Calculated properties

SrLaSi4 (space group I-4m2), Ta substituting for Sr, 1 in 9 / DFT (PBEsol) / DOS near E_F (about ±0.4 eV): 0.385 states/eV per atom
Sc5SbSe4 (space group C2/m), chlorine replacing selenium (site 1 of 2), 1 in 12 / DFT (PBEsol) / DOS near E_F (about ±0.4 eV): 0.576 states/eV per atom
Zn2SrGeSi (space group I4mm), neutral vacant strontium site, 25-atom cell / rev-vdW-DF2 / DOS near E_F (about ±0.4 eV): 0.230 states/eV per atom
AlTa6Ge (space group Pm-3), lead replacing aluminum, 1 in 4 / SCAN+rVV10 / DOS near E_F (about ±0.4 eV): 0.949 states/eV per atom
Sc4AsS3 (space group Cmmm) / DFT (r2SCAN) / DOS near E_F (about ±0.4 eV): 0.477 states/eV per atom
Ca2Ag (space group P-62m) / r2SCAN+rVV10 / DOS near E_F (about ±0.4 eV): 0.658 states/eV per atom
Sn3Ge2S2Se8 (space group P-3m1) / vdW-DF-cx / DOS near E_F (about ±0.4 eV): 0.261 states/eV per atom
Co12Mo2WTi (space group P-6m2) / DFT (r2SCAN) / DOS near E_F (about ±0.4 eV): 0.851 states/eV per atom
Ga3Ni4Y2Si (space group P-4m2), neutral vacant gallium site (5-fold site), 30-atom cell / DFT (r2SCAN) / DOS near E_F (about ±0.4 eV): 0.622 states/eV per atom
Ta2Si (space group I4/mcm), indium replacing silicon, 1 in 8 / HISS / DOS near E_F (about ±0.4 eV): 0.418 states/eV per atom
TaZr2Hf3N6 (space group P3m1), oxygen replacing nitrogen (site 5 of 6), 1 in 24 / vdW-DF3-opt2 / DOS near E_F (about ±0.4 eV): 0.295 states/eV per atom
AlIn2 (space group C2/c), germanium replacing aluminum, 1 in 8 / hybrid DFT (HSE06) / DOS near E_F (about ±0.4 eV): 0.374 states/eV per atom
Ca4Cu (space group Pm-3m) / PBEsol+D3(BJ) (remark: doubtful) / DOS near E_F (about ±0.4 eV): 1.057 states/eV per atom
Sc2C (space group P-3m1) / HISS / DOS near E_F (about ±0.4 eV): 0.498 states/eV per atom
ZnAuLa2Si2 (space group P-6m2), yttrium replacing lanthanum, 1 in 8 / DFT (PBEsol) / DOS near E_F (about ±0.4 eV): 0.665 states/eV per atom
MnRbAs (space group P4/nmm) / hybrid DFT (HSE06) / DOS near E_F (about ±0.4 eV): 0.237 states/eV per atom / maximum local spin moment: 4.098 μ_B [measured: ordered moment = 4.05 μB (powder, for Mn, 10.6 K, neutron diffraction)]